First-principles data

With r²SCAN+rVV10, we obtain for RbNaAs2 [C2221] a calculated least direct gap of 0.62 eV.
With HSE, we obtain for spinel cadmium gallium oxide [Fd-3m, no. 227] a calculated least direct gap of 3.50 eV. In experiments on it, the band gap is 3.5 eV (powder, diffuse reflectance).
Calculations on Mg2NbO6Sc [R3, no. 146] with HSE yield a calculated least direct gap of 5.67 eV.
Calculations on CsGaSe2 [C2/c, no. 15] with r²SCAN yield a calculated least direct gap of 3.08 eV.
With HSE, we obtain for Cl2O5Sc2Sr3 [I4/mmm, no. 139] a calculated least direct gap of 6.07 eV.
Calculations on F6GeHgRb [C2/m, no. 12] with HSE yield a calculated least direct gap of 4.11 eV, a calculated band gap with spin-orbit coupling of 4.11 eV, a density of 4.94 g/cm³ and an energy above competing phases of 8 meV/atom.
Calculations on BaK3S5V [P6_3mc, no. 186] with HSE yield a calculated least direct gap of 0.91 eV.
Calculations on SnGeTe2 [R-3m] with HSE06+D3 yield a calculated least direct gap of 0.30 eV, a density of 6.69 g/cm³ and an energy above competing phases of 13 meV/atom.
Calculations on BaCaMgN2 [P3m1, no. 156] with GGA-PBEsol yield a calculated least direct gap of 1.15 eV.
Calculations on SrTiCl6 [R-3] with HSE yield a calculated least direct gap of 3.49 eV.
With r²SCAN, we obtain for YHO (yttrium hydride oxide) [P-43m, no. 215] a calculated least direct gap of 3.45 eV.
With HSE, we obtain for BaBr3Cu [Cc, no. 9] a calculated least direct gap of 4.14 eV.